According to PET-OMat-S (machine-learned potential), hcp Ir [P63/mmc] has a shear modulus (Hill average) of 121.7 GPa, a Young's modulus (Hill average) of 325.6 GPa, an energy relative to the fcc structure of 80.99 meV/atom, a Poisson's ratio (Hill average) of 0.338, a longitudinal speed of sound in a polycrystal of 4.765 km/s and a transverse speed of sound in a polycrystal of 2.356 km/s. Experiment gives Ir (Fm-3m) a shear modulus of 209 GPa (polycrystal, 298 K), a Young's modulus of 517 GPa and a Poisson's ratio of 0.26. Experiment gives Ir (cubic, Fm-3m) a longitudinal speed of sound of 5.416 km/s (0 K). Experiment gives Ir (fcc, Fm-3m) a transverse speed of sound of 3050 m/s, or 3.05 km/s.

At the SevenNet-0 (machine-learned potential) level, CdLi₆Cl₈ [Fm3̄m] shows a shear modulus (Hill average) of 16.74 GPa, a Young's modulus (Hill average) of 42.40 GPa, an elastic constant C11 of 47.30 GPa, an elastic constant C12 of 21.77 GPa, an elastic constant C44 of 20.07 GPa and a Poisson's ratio (Hill average) of 0.267.

According to DFT-PBE, platinum diphosphide [C2/c] (remark: doubtful) has a shear modulus (Hill average) of 76.07 GPa, a Young's modulus (Hill average) of 191.2 GPa, a Poisson's ratio (Hill average) of 0.257, a longitudinal speed of sound in a polycrystal of 5.293 km/s, a transverse speed of sound in a polycrystal of 3.027 km/s and an elastic Debye temperature of 388.4 K.

According to MEAM (force field), Fe₂Mn [Fmmm] has a shear modulus (Hill average) of 74.25 GPa, a Young's modulus (Hill average) of 193.2 GPa, a Poisson's ratio (Hill average) of 0.301, a longitudinal speed of sound in a polycrystal of 5.797 km/s, a transverse speed of sound in a polycrystal of 3.094 km/s and an elastic Debye temperature of 450.8 K.

At the PET-MAD-S 1.6 (machine-learned potential) level, Ti₂Ta₂CN₃ [Pmm2] shows a shear modulus (Hill average) of 154.1 GPa, a Young's modulus (Hill average) of 389.1 GPa, a Poisson's ratio (Hill average) of 0.263, a longitudinal speed of sound in a polycrystal of 6.797 km/s, a transverse speed of sound in a polycrystal of 3.856 km/s and an elastic Debye temperature of 587.6 K.

According to MACE-MPA-0 (machine-learned potential), Nb7MoN8 [Pmm2] has a shear modulus (Hill average) of 144.8 GPa, a Young's modulus (Hill average) of 373.5 GPa, a Poisson's ratio (Hill average) of 0.290, a longitudinal speed of sound in a polycrystal of 7.733 km/s, a transverse speed of sound in a polycrystal of 4.207 km/s and an elastic Debye temperature of 630.4 K.

According to SevenNet-l3i5 (machine-learned potential), TiZnCSe [R3m] has a shear modulus (Hill average) of 16.05 GPa, a Young's modulus (Hill average) of 43.15 GPa, an elastic constant C11 of 71.87 GPa, an elastic constant C12 of 40.01 GPa, an elastic constant C13 of 30.14 GPa and an elastic constant C33 of 71.42 GPa.

According to SevenNet-0 (machine-learned potential), RuTiCa₂O₆ [Fm3̄m] has a shear modulus (Hill average) of 67.65 GPa, a Young's modulus (Hill average) of 179.2 GPa, an elastic constant C11 of 282.3 GPa, an elastic constant C12 of 114.6 GPa, an elastic constant C44 of 58.58 GPa and a Poisson's ratio (Hill average) of 0.325.

According to DFT-PBE, tantalum arsenide [I4₁md] has a shear modulus (Hill average) of 94.27 GPa, a Young's modulus (Hill average) of 240.0 GPa, an elastic constant C11 of 287.4 GPa, an elastic constant C12 of 152.6 GPa, an elastic constant C13 of 120.4 GPa and an elastic constant C33 of 239.3 GPa.

At the DFT-PBEsol level, α-cesium tin iodide shows a shear modulus (Hill average) of 8.35 GPa, a Young's modulus (Hill average) of 21.74 GPa, an elastic constant C11 of 45.37 GPa, an elastic constant C12 of 4.74 GPa, an elastic constant C44 of 4.15 GPa and a Poisson's ratio (Hill average) of 0.302.

At the PW91 level, AlSb [F-43m] shows a shear modulus (Hill average) of 29.30 GPa, a Young's modulus (Hill average) of 73.53 GPa, an elastic constant C11 of 77.44 GPa, an elastic constant C12 of 36.20 GPa and an elastic constant C44 of 37.08 GPa. When it is measured, the shear modulus is 31.1 GPa (zincblende, isotropic polycrystal average), the Young's modulus is 79.4 GPa (zincblende, isotropic polycrystal average), the C11 is 89.4 GPa (300 K), the C12 is 44.27 GPa (single crystal, 300 K) and the C44 is 41.55 GPa (sphalerite, 300 K, ultrasonic wave propagation).

According to DFT (LDA), SnGeSeTe [R3m] has a shear modulus (Hill average) of 30.56 GPa, a Young's modulus (Hill average) of 74.98 GPa, an elastic constant C11 of 102.7 GPa, an elastic constant C12 of 23.30 GPa and an elastic constant C13 of 29.62 GPa.

At the DFT-PBE level, wurtzite cadmium sulfide [P6₃mc] shows a shear modulus (Hill average) of 17.17 GPa, a Young's modulus (Hill average) of 46.56 GPa, an elastic constant C11 of 78.48 GPa, an elastic constant C12 of 45.19 GPa and an elastic constant C13 of 37.83 GPa. In experiments on CdS (P63mc), the shear modulus is 15 GPa (hexagonal, 293 K, polycrystal average from single-crystal data), the Young's modulus is 45 GPa, the C11 is 84.32 GPa (quoted from Bolef et al.), the C12 is 58.1 GPa (hexagonal, single crystal, constant electric field) and the C13 is 46.16 GPa (hexagonal, single crystal, 298 K).

At the DFT-PBE level, GeSi₂C₃ [P3m1] (on the lattice of PbSi2C3) shows a shear modulus (Hill average) of 129.5 GPa, a Young's modulus (Hill average) of 262.1 GPa, an elastic constant C11 of 286.3 GPa, an elastic constant C12 of 10.97 GPa and an elastic constant C13 of -10.92 GPa.

According to PET-OMat-S (machine-learned potential), Ni₄PtPdFe₂ [Pmm2] has a shear modulus (Hill average) of 85.42 GPa, a Young's modulus (Hill average) of 209.8 GPa, a Poisson's ratio (Hill average) of 0.228, a longitudinal speed of sound in a polycrystal of 4.718 km/s, a transverse speed of sound in a polycrystal of 2.800 km/s and an elastic Debye temperature of 399.4 K.

At the SevenNet-l3i5+D3(BJ) (machine-learned potential) level, GaAlZn₃O₆ [R3m] shows a shear modulus (Hill average) of 49.39 GPa, a Young's modulus (Hill average) of 134.7 GPa, an elastic constant C11 of 231.9 GPa, an elastic constant C12 of 145.6 GPa, an elastic constant C13 of 109.0 GPa and an elastic constant C33 of 296.8 GPa.

According to PET-OMat-S (machine-learned potential), InB₄Sb₅ [Cm] has a shear modulus (Hill average) of 50.04 GPa and a Young's modulus (Hill average) of 123.2 GPa.

At the EAM (force field) level, aluminum shows a shear modulus (Hill average) of 25.66 GPa, a Young's modulus (Hill average) of 69.08 GPa, an elastic constant C11 of 104.6 GPa, an elastic constant C12 of 59.97 GPa, an elastic constant C44 of 28.15 GPa and a Poisson's ratio (Hill average) of 0.346. In experiments on it, the shear modulus is 26.1 GPa, the Young's modulus is 69 GPa (bulk), the C11 is 108.2 GPa (single crystal, 293 K, isothermal), the C12 is 60.8 GPa (fcc, single crystal), the C44 is 28.34 GPa (single crystal, 298 K) and the Poisson's ratio is 0.33 (fcc).

At the PET-OMat-S (machine-learned potential) level, HgGaTe2 [R-3m] shows a shear modulus (Hill average) of 12.23 GPa, a Young's modulus (Hill average) of 33.63 GPa, an elastic constant C11 of 64.21 GPa, an elastic constant C12 of 35.33 GPa, an elastic constant C13 of 32.42 GPa and an elastic constant C33 of 74.76 GPa.

According to MACE-MPA-0 (machine-learned potential), ScAu2 [P6/mmm] (at 3 GPa) has a shear modulus (Hill average) of 11.63 GPa, a Young's modulus (Hill average) of 33.64 GPa, an elastic constant C11 of 179.5 GPa, an elastic constant C12 of 172.4 GPa, an elastic constant C13 of 54.02 GPa and an elastic constant C33 of 113.6 GPa.

At the DFT-PBEsol level, CdGeNSb [P3m1] shows a shear modulus (Hill average) of 20.60 GPa, a Young's modulus (Hill average) of 55.61 GPa, an elastic constant C11 of 109.5 GPa, an elastic constant C12 of 47.84 GPa, an elastic constant C13 of 29.63 GPa and an elastic constant C33 of 121.7 GPa.

At the PET-MAD-S 1.6 (machine-learned potential) level, Au₃In₄P₇ [R3m] shows a shear modulus (Hill average) of 19.35 GPa, a Young's modulus (Hill average) of 53.61 GPa, an elastic constant C11 of 116.8 GPa, an elastic constant C12 of 67.83 GPa, an elastic constant C13 of 53.84 GPa and an elastic constant C33 of 118.2 GPa.

According to DFT-r2SCAN, Ga₄PSb₃ [P4̄3m] has a shear modulus (Hill average) of 38.45 GPa, a Young's modulus (Hill average) of 94.91 GPa, an elastic constant C11 of 96.45 GPa, an elastic constant C12 of 41.02 GPa and an elastic constant C44 of 47.89 GPa.

At the DFT-PBE level, SnGeO₄ [I4̄m2] shows a shear modulus (Hill average) of 62.53 GPa, a Young's modulus (Hill average) of 165.2 GPa, an elastic constant C11 of 275.1 GPa, an elastic constant C12 of 74.68 GPa and an elastic constant C13 of 116.1 GPa.